Computed values

We ran DFT-HSE06 on Ca3LiSbO6 [No. 167] and found that its calculated direct band gap is 5.82 eV and its calculated fundamental gap including spin–orbit effects is 5.48 eV.

We ran r2SCANh on ScBi7Ge6O24 [No. 146] and found that its calculated direct band gap is 4.95 eV, its calculated fundamental gap including spin–orbit effects is 4.45 eV, its density ρ is 6.77 g/cm^3 and its formation energy ΔEcp relative to the most competing phases is 26 meV/atom.

When TbNaSe2 [No. 166] is calculated with DFT-HSE06 (remark: 4f levels left out), the calculated direct band gap is 3.62 eV and the calculated fundamental gap including spin–orbit effects is 2.47 eV.

When AlSiCN [No. 156] is calculated with HSE06+D3, the calculated direct band gap is 5.62 eV, the density ρ is 3.33 g/cm^3 and the formation energy ΔEcp relative to the most competing phases is 36 meV/atom.

We ran DFT-HSE06 on alpha-NbO2 [I41/a] and found that its calculated direct band gap is 1.64 eV.

When WTaAgO6 [No. 46] is calculated with DFT-HSE06, the calculated direct band gap is 4.22 eV.

We ran DFT-HSE06 on ZnBa2O3 [No. 15] and found that its calculated direct band gap is 4.42 eV and its calculated fundamental gap including spin–orbit effects is 4.41 eV.

We ran DFT-HSE06 on AuO [No. 12] and found that its calculated direct band gap is 1.41 eV.

We ran DFT-HSE06 on Ce6YO12 [R-3] and found that its calculated direct band gap is 0.18 eV.

When In6Ba4O13 [No. 45] is calculated with DFT-HSE06, the calculated direct band gap is 1.63 eV and the calculated fundamental gap including spin–orbit effects is 1.63 eV.

When InScTe3 [No. 160] is calculated with DFT-HSE06, the calculated direct band gap is 1.71 eV.

We ran DFT-HSE06 on PbO [P4/nmm] and found that its calculated direct band gap is 2.81 eV, its calculated fundamental gap including spin–orbit effects is 2.55 eV, its density ρ is 8.30 g/cm^3 and its formation energy ΔEcp relative to the most competing phases is -172 meV/atom. In the lab, it shows a smallest direct gap of 2.84 eV (300 K, optical absorption), a band gap of 1.94 eV (300 K, optical absorption) and a density of 9.35 g/cm³ (litharge (tetragonal)).

We ran r2SCANh on Ba2GeTe2Se2 [P21/m] and found that its calculated direct band gap is 1.75 eV, its calculated fundamental gap including spin–orbit effects is 1.62 eV, its density ρ is 5.20 g/cm^3 and its formation energy ΔEcp relative to the most competing phases is -11 meV/atom.

We ran DFT-HSE06 on K2SiSeS2 [C2/m] and found that its calculated direct band gap is 3.59 eV and its calculated fundamental gap including spin–orbit effects is 3.53 eV.

We ran DFT-HSE06 on Sn2CdBeP4 [No. 82] and found that its calculated direct band gap is 1.62 eV and its calculated fundamental gap including spin–orbit effects is 1.57 eV.

We ran DFT-HSE06 on CaYSbSe4 [P2/m] and found that its calculated direct band gap is 1.55 eV and its calculated fundamental gap including spin–orbit effects is 1.23 eV.